Computed values

Sc2SeTe2, sheet, +3% uniaxial strain in its plane, at right angles to a shortest lattice vector, other dimensions held
functional: PET-MAD-S 1.6 (machine-learned potential)
energy relative to the unstrained cell: 5.741 meV/atom
uniaxial stress, positive in tension: 2.084 N/m

rock salt AsIn (Fm-3m, cubic)
functional: r2SCAN
volume: 23.0 Å³ per atom
experiment: AsIn (F-43m): volume 27.79 Å³/atom (diffraction)

trigonal Ge5Si3 (P3m1, trigonal), +1.2% biaxial strain in the (0001) plane
functional: PBEsol
energy relative to the unstrained cell: 3.625 meV/atom
mean in-plane stress, positive in tension: 2.205 GPa

rhombohedral STeZn2 (R3m, rhombohedral), +2.25% uniaxial strain along [0001]
functional: PBE
calculated smallest direct gap: 0.197 eV

cubic In4N3Sb (P-43m, cubic)
functional: LDA
density of states within about 0.2 eV of the Fermi level: 0.257 states/eV per atom
shear modulus (Hill average): 26.19 GPa
Young's modulus (Hill average): 72.36 GPa
elastic constant C11: 126.8 GPa
elastic constant C12: 89.21 GPa
elastic constant C44: 32.71 GPa

monoclinic Ta3Te4 (C2/m, monoclinic)
functional: PBE
density of states within about 0.2 eV of the Fermi level: 0.509 states/eV per atom

trigonal Cd2MgSeTe2 (P3m1, trigonal)
functional: PBEsol
formation energy: -0.61 eV per atom

rock salt ClRb (Fm-3m, cubic)
functional: GW (G₀W₀@PBE)
calculated band gap: 7.95 eV
experiment: band gap 8.2 eV (rocksalt, 80 K, direct, Γ15(3/2)-Γ1 interband threshold, optical absorption)

orthorhombic Al3As3GaSb (Ima2, orthorhombic)
functional: PBE+D3(BJ)
mean electron effective mass: 0.14 electron masses

tetragonal Cl4PbSr (P4/nmm, tetragonal)
functional: r²SCAN+D3(BJ)
formation energy: -2.00 eV per atom

monoclinic Co4KNaSe4 (C2/m, monoclinic)
functional: PBEsol
remark: doubtful: it includes the strain energy of another functional's geometry
formation energy: -0.43 eV per atom

Pb2FeNbO6 (P4/mmm), -0.8% uniaxial strain along [001]
functional: PET-OMat-S (machine-learned potential)
volume: 13.3 Å³ per atom